First-principles data

hexagonal ordered WGe$_{0.5}$Si$_{0.5}$ in P-6m2 by PBEsol → D(E) averaged from about 0.2 eV below to about 0.2 eV above E$_F$ 0.324 states/eV per atom, average electron speed at the Fermi level 4.694 10⁵ m/s, Hill-averaged shear modulus G$_H$ 116.5 GPa, Hill Young's modulus E$_H$ 297.7 GPa, elastic stiffness coefficient c$_{11}$ 298.8 GPa, elastic stiffness coefficient c$_{12}$ 139.8 GPa
cubic ordered Sn$_{0.375}$Ge$_{0.625}$ in P-43m by LDA → E$_{form}$ 0.05 eV/atom
Cd2SSe in R-3m by vdW-DF → volume per atom 23.3 Å3/atom
orthorhombic ordered W$_{0.5}$Mo$_{0.5}$Se$_2$ in Pmma by PBE → calculated E$_{gap}$ 0.78 eV; vs experimental value: W0.5Mo0.5Se2 (monolayer, P63/mmc): optical gap 1.63 eV (monolayer, 12 K, photoluminescence)
cubic NiSiC in F-43m by MACE-MPA-0 (machine-learned potential) (remark: without LO-TO splitting) → highest phonon wavenumber at q = 0 (without LO–TO splitting) 349 cm^-1
tetragonal NaLuVO$_4$ in I4mm by r²SCAN (remark: doubtful: it includes the strain energy of another functional's geometry) → E$_{form}$ -2.89 eV/atom
rhombohedral Mg$_2$Mn$_3$AlTe$_8$ in R-3m by PBEsol → volume per atom 27.6 Å3/atom
rhombohedral Lu$_4$PtAuAg$_2$ in R-3m by PBEsol → D(E) averaged from about 0.2 eV below to about 0.2 eV above E$_F$ 0.528 states/eV per atom
trigonal SnReS$_4$ in P3m1 by rev-vdW-DF2 → total magnetic moment per atom 0.14 μ_B/atom
cubic PbCaHfZrO$_6$ in F-43m by WC (remark: doubtful: it includes the strain energy of another functional's geometry) → E$_{form}$ -3.07 eV/atom
rock-salt lithium bromide, external pressure of 0.5 GPa by r²SCAN → effective mass of electrons 0.37 m0
B2 FeCo in Pm-3m by PBE → D(E) averaged from about 0.2 eV below to about 0.2 eV above E$_F$ 0.719 states/eV per atom, average electron speed at the Fermi level 3.431 10⁵ m/s, spin polarisation near the Fermi level -61.62 %, max. atomic spin moment m$_s$ 2.769 Bohr magnetons; vs experimental value: ordered moment 2.9 μB (for Fe, ordered alloy, neutron diffraction and magnetometer)
monoclinic IrNiGeSi in Pm, biaxially strained by -2.25% in the (001) plane, cell otherwise fixed by PBE → D(E) averaged from about 0.2 eV below to about 0.2 eV above E$_F$ 0.360 states/eV per atom, energy difference ΔE with respect to the unstrained lattice 19.25 meV/atom, average of the two in-plane principal stresses (tension taken as positive) -10.24 GPa
monoclinic zinc metastannate (ZnSnO$_3$) in C2/m, uniaxial strain ∥ [001]: +4.5%, transverse dimensions constant by PBE → energy difference ΔE with respect to the unstrained lattice 11.96 meV/atom, axial stress under uniaxial loading (tensile positive) 6.890 GPa
tetragonal Pb$_3$In$_2$O$_5$F$_2$ in I4/mmm by r²SCAN (remark: doubtful: it includes the strain energy of another functional's geometry) → E$_{form}$ -1.70 eV/atom
hcp Sn in P63/mmc, at 4.5 GPa by GFN1-xTB (tight binding) → softest optical mode frequency at q = 0 (negative if unstable) 92.78 cm^-1
hexagonal Y$_2$GaP$_3$ in P-6m2, keeping the Sc$_2$GaP$_3$ lattice by r²SCAN → D(E) averaged from about 0.2 eV below to about 0.2 eV above E$_F$ 0.315 states/eV per atom
orthorhombic ordered Si$_{0.5}$Ge$_{0.5}$ in Imm2, (010) in-plane biaxial strain of -0.5% by PBEsol (remark: doubtful: the gap is so narrow that the bands may be inverted) → reciprocal of the direction-averaged inverse hole effective mass 0.148 m0
iron(II) telluride (FeTe), two-dimensional crystal by WC → total magnetic moment per atom 0.97 μ_B/atom
cubic Mo$_6$CuPt in Pm-3 by TPSS (remark: doubtful: it includes the strain energy of another functional's geometry) → E$_{form}$ 0.04 eV/atom
tetragonal BaPbSn$_2$O$_6$ in I4mm by PW91 (remark: doubtful: it includes the strain energy of another functional's geometry) → E$_{form}$ -1.80 eV/atom
Ti2PdNiSi4 in Pm by revPBE (remark: doubtful) → D(E) averaged from about 0.2 eV below to about 0.2 eV above E$_F$ 0.322 states/eV per atom
rutile hafnia in P4$_2$/mnm by MS2 (remark: doubtful: it includes the strain energy of another functional's geometry) → E$_{form}$ -3.66 eV/atom; vs experimental value: HfO2 (phase not stated): formation enthalpy -273.6 kcal/mol, or -3.955 eV/atom (298.15 K, combustion calorimetry)
orthorhombic CsHgSe in Cmcm by MACE-MPA-0 (machine-learned potential) (remark: doubtful: it relaxed to a cell whose proportions differ from the given one's by over 8%; without LO-TO splitting) → highest phonon wavenumber at q = 0 (without LO–TO splitting) 136 cm^-1
SbInSe2Te, sheet by HSE06 → calculated E$_{gap}$ 0.63 eV
rhombohedral ScVAs$_2$ in R-3m, (0001) in-plane biaxial strain of -0.8% by PBEsol → a-axis length 3.691 Å, c-axis length 17.88 Å, D$_{calc}$ 5.805 g/cc, average nearest-neighbor distance 2.565 Å, shortest V–X distance (X in the first shell) 2.529 Å, largest V–ligand distance in the first coordination shell 2.529 Å
tetragonal Ti$_2$TaW$_3$Al$_{10}$ in P4mm by PBE → D(E) averaged from about 0.4 eV below to about 0.4 eV above E$_F$ 0.500 states/eV per atom
CsCl-type cesium bromide in Pm-3m by PBE → volume per atom 42.4 Å3/atom
trigonal ordered Sn$_{0.5}$Si$_{0.5}$Pb$_2$ in P3m1 by PBE → volume per atom 38.3 Å3/atom
cubic Zn$_2$Si in Fd-3m by PBEsol → softest optical mode frequency at q = 0 (negative if unstable) -68.70 cm^-1
monoclinic SnSi$_2$O$_6$ in C2 by CHGNet 0.3.0 (machine-learned potential) → volume per atom 15.7 Å3/atom
orthorhombic ordered GeS$_{0.5}$Se$_{0.5}$ in Pmn2$_1$, (010) in-plane biaxial strain of +1.6% by SCAN → calculated E$_{gap}$ 1.31 eV; vs experimental value: unstrained GeS0.5Se0.5 (alloy, Pnma): band gap 1.38 eV (polarised absorption and photoreflectance)